Computed values

rhombohedral GaAlPAs (space group R3m), (112̄0) biaxial strain, ε = +1%
functional: GGA-PBEsol
average volume per atom: 21.8 A^3/atom

orthorhombic RuCoPdNi (space group Pmmm)
functional: PET-OMat-S (machine-learned potential)
average volume per atom: 12.8 A^3/atom

orthorhombic PbSiO₄ (space group Cmmm)
functional: LDA
average volume per atom: 10.6 A^3/atom

rhombohedral GaBSb₂ (space group R3m), at 3 gigapascals
functional: GGA-PBEsol
average volume per atom: 22.1 A^3/atom

rock-salt LaAs (space group Fm-3m)
functional: GGA-PBE
average volume per atom: 29.6 A^3/atom
measured: volume = 28.72 Å³/atom (diffraction)

beta-pyrochlore RbOs₂O₆, ε_[001] = -3%, uniaxial
functional: PET-MAD-S 1.6 (machine-learned potential)
average volume per atom: 14.2 A^3/atom
measured: unstrained RbOs2O6 (Fd-3m): volume = 14.34 Å³/atom (2 K, diffraction)

rock salt vanadium(IV) carbide
functional: LDA
average volume per atom: 8.5 A^3/atom
measured: volume = 9.14 Å³/atom (diffraction)

In2GaAlS6 (space group P-6m2), at 1 GPa
functional: GGA-PBE
average volume per atom: 21.2 A^3/atom